Computed values

compound; symmetry; theory; result; lab value
Ge2 Mg1 Y2; Immm, orthorhombic; r²SCAN; E_form -0.8 eV atom⁻¹; -
Hg1 Lu2 Te4; Fd-3m, cubic; r2SCAN+rVV10; E_form -1.1 eV atom⁻¹; -
åkermanite-type Sr2CoSi2O7; -; r2SCAN+U; "largest local moment 2.51 μ_B; saturation magnetization 0.00 T; energy of the lowest non-ferromagnetic order relative to the ferromagnetic state -3 meV per magnetic atom"; ordered moment 2.86 μB (single crystal, for Co, 2.3 K, single-crystal neutron diffraction), saturation moment per atom 0.2917 μB (single crystal, in a saturating field, 2 K, high-field magnetization up to 32 T)
LiH2PO4; P2/c; r2SCAN+D4; magnetic moment per atom 0.0 Bohr magnetons per atom; -
B1 Ba1 Na1 O3; C2/m, monoclinic; PBE0; "calculated smallest direct gap 6.23 eV; crystallographic density D_x 4.47 g/cm3; energy relative to competing phases -46 meV/atom"; -
MgAl2S4; Pc; HSE06; calculated smallest direct gap 4.91 eV; MgAl2S4 (Pnma): band gap 4.14 eV (single crystal, 300 K, optical energy gap)
Ag1 F3 Hg1; R3c, rhombohedral; r²SCAN; "crystallographic density D_x 8.34 g/cm3; energy relative to competing phases 32 meV/atom; cohesive energy of the solid 2.59 eV atom⁻¹"; -
Cr1 O6 Sr2 V1; Fm-3m, cubic; r²SCAN; "crystallographic density D_x 5.52 g/cm3; cohesive energy of the solid 5.81 eV atom⁻¹"; -
RbBi2F7; C2/m; HSE06; calculated smallest direct gap 6.56 eV; -
Fe1 O6 Pb2 W1; Fm-3m, cubic; r²SCAN; cell volume per atom 13 Å3/atom; -
NaHg4Sb3; R-3m; GGA-PBE; cell volume per atom 32 Å3/atom; -
ordered Na0.5Li0.5BaH3; P4mm, tetragonal; r²SCAN; cell volume per atom 16 Å3/atom; -
In4 Sc1 Y3; Im-3m, cubic; GGA-PBE; B_0 59 GPa; -
RbEuO2; R-3m; r2SCAN+rVV10; calculated smallest direct gap 0.58 eV; -
B2 F1 Li1 O3; P21, monoclinic; GGA-PBE; "crystallographic density D_x 2.71 g/cm3; energy relative to competing phases 49 meV/atom; cohesive energy of the solid 6.03 eV atom⁻¹"; -
Hf1 O4 U1; R-3m, rhombohedral; r2SCAN+U; cell volume per atom 12 Å3/atom; -